| crystal | space group | system | experiment | functional | remark | result |
|---|---|---|---|---|---|---|
| Se | P3121 | +2% uniaxial strain along [0001] | - | PBE+D3(BJ) | - | strain energy per atom 2.108 meV atom⁻¹; uniaxial stress (+ tensile, − compressive) 1.373 GPa |
| ZrHfO4 | I-4m2 | - | - | LDA | - | formation energy from the elements -3.84 eV/atom |
| ordered Mg$_{0.5}$Zn$_{0.5}$Al$_2$O$_4$ | No. 216 | biaxially strained by +1.5% in the (001) plane | - | PBE | - | theoretical density 3.911 g/cc; ⟨d$_{NN}$⟩ 1.931 angstrom; distance from oxygen to the closest atom in its first coordination shell 1.921 angstrom; maximum first-shell bond length around oxygen 1.984 angstrom; (001) out-of-plane strain -1.631 % |
| NaAu3Se2 | P-3m1 | - | - | vdW-DF-cx | - | hole effective mass m$_h$* harmonically averaged over directions 0.412 m_e; Voigt–Reuss–Hill shear modulus 8.55 GPa; Young's modulus (Voigt–Reuss–Hill average) 23.35 GPa; C11 44.22 GPa; C12 36.85 GPa |
| YRu$_3$SnSi | No. 187 | biaxially strained by +3.6% in the (0001) plane | - | PBE | - | (0001) out-of-plane strain -3.077 % |
| ScVGe$_4$ | No. 22 | - | - | PBEsol | - | formation energy from the elements -0.37 eV/atom |
| Al2S3 | R-3c | +3% biaxial strain in the (0001) plane, other dimensions held | - | PBE | - | strain energy per atom 21.73 meV atom⁻¹; mean biaxial stress (tension positive) 6.264 GPa |
| RuO$_4$ | No. 15 | at p = 6 GPa | - | r²SCAN+D3(BJ) | doubtful | ⟨d$_{NN}$⟩ 1.685 angstrom; distance from oxygen to the closest atom in its first coordination shell 1.684 angstrom; maximum first-shell bond length around oxygen 1.685 angstrom |
| Ru$_3$Ni | No. 47 | biaxially strained by +1% in the (001) plane | - | MACE-MPA-0 (machine-learned potential) | - | mean atomic volume 13.4 Å3/atom |
| ordered W$_{0.25}$Mo$_{0.75}$S$_2$ | No. 25 | - | - | MACE-MPA-0+D3(BJ) (machine-learned potential) | - | Voigt–Reuss–Hill shear modulus 42.74 GPa; Young's modulus (Voigt–Reuss–Hill average) 107.5 GPa; isotropic Poisson ratio (VRH) 0.257 |
| MgSnO$_2$ | No. 74 | - | - | r²SCAN+D3(BJ) | - | calculated VBM–CBM gap 2.02 eV |
| Cu2PbO2 | C2/c | +3.38% shear strain between [001] and [010] | - | r2SCAN | doubtful | hole effective mass m$_h$* harmonically averaged over directions 1.857 m_e |
| Na$_3$VP$_2$ | No. 72 | - | - | PBE | - | lattice parameter a 6.703 angstrom; unit-cell edge length b 13.23 angstrom; cell length c 5.892 angstrom |
| La$_2$YAl$_3$O$_9$ | No. 123 | biaxially strained by -0.75% in the (001) plane | - | LAK | doubtful | hole effective mass m$_h$* harmonically averaged over directions 0.963 m_e |
| Ag$_2$InSn | No. 156 | biaxially strained by +0.8% in the (0001) plane | - | r2SCAN | - | calculated VBM–CBM gap 0.00 eV |
| Th$_2$SbO$_2$I | No. 99 | - | - | r2SCAN | doubtful: it relaxed to a cell whose proportions differ from the given one's by over 8% | bulk elastic modulus 28 GPa |
| B$_2$NAs | No. 187 | keeping the B$_2$NP lattice | - | LDA | - | lowest ω$_{opt}$(Γ) (< 0 if imaginary) -387.0 cm⁻¹ |
| ordered In$_{0.75}$Sc$_{0.25}$N | No. 156 | - | - | MACE-MPA-0 (machine-learned potential) | - | formation energy from the elements -0.39 eV/atom |
| ThY | Pm-3m | - | - | SevenNet-0 (machine-learned potential) | - | mean atomic volume 32.1 Å3/atom |
| ordered InTe$_{0.5}$S$_{0.5}$ | No. 69 | biaxially strained by +1.6% in the (001) plane | - | r2SCAN | - | strain energy per atom 2.517 meV atom⁻¹; mean biaxial stress (tension positive) 0.839 GPa |
| ordered InP$_{0.6}$As$_{0.4}$ | No. 160 | uniaxial strain ∥ [0001]: +1.5% | - | PBEsol | - | lattice parameter a 4.202 angstrom; cell length c 52.42 angstrom; theoretical density 5.075 g/cc; ⟨d$_{NN}$⟩ 2.580 angstrom; distance from phosphorus to the closest atom in its first coordination shell 2.564 angstrom; maximum first-shell bond length around phosphorus 2.571 angstrom |
| In$_2$AlN$_3$ | No. 164 | at p = 4 GPa | - | r2SCAN | - | mean atomic volume 11.0 Å3/atom |
| zinc-blende HfC | - | - | - | PBEsol | - | mean atomic volume 15.6 Å3/atom |
| ordered PtNiSi$_{0.5}$Ge$_{1.5}$ | No. 6 | - | - | LDA | - | near-Fermi-level density of states (DOS, window half-width ≈ 0.2 eV) 0.318 states/eV per atom |
| GeSi$_2$N$_4$ | No. 6 | - | - | PET-OMat-S (machine-learned potential) | - | mean atomic volume 11.3 Å3/atom |
| WO$_3$ | No. 221 | biaxially strained by -1.5% in the (001) plane | - | PET-OMat-S (machine-learned potential) | - | strain energy per atom 13.35 meV atom⁻¹; mean biaxial stress (tension positive) -11.03 GPa |
| YTaO$_4$ | No. 115 | - | - | MS2 | doubtful | electron effective mass m* 0.71 m_e |
| LiBiI4 | C2/m | - | - | PBE+D3(BJ) | - | lattice parameter a 13.92 angstrom; unit-cell edge length b 4.270 angstrom; cell length c 7.391 angstrom; theoretical density 5.533 g/cc; ⟨d$_{NN}$⟩ 2.996 angstrom; angle between the a and c axes of the conventional cell 98.65 deg |
| wurtzite InAs | - | - | InAs (wurtzite, P63mc): band gap = 0.48 eV (nanostructure, 10 K, polarized photocurrent spectroscopy) | r2SCAN | - | calculated lowest direct bandgap 0.145 eV |
| HgSO4 | Pmn21 | - | formation enthalpy = -704.17 kJ/mol (298 K) | PBE | doubtful: it includes the strain energy of another functional's geometry | formation energy from the elements -1.01 eV/atom |
| AgCuAl | No. 156 | at p = 6 GPa | - | LDA | - | calculated VBM–CBM gap 0.00 eV |
| YCu$_2$Er | No. 225 | keeping the YCu$_2$In lattice | - | PBE+U | - | magnetic moment 0.76 Bohr magnetons per atom |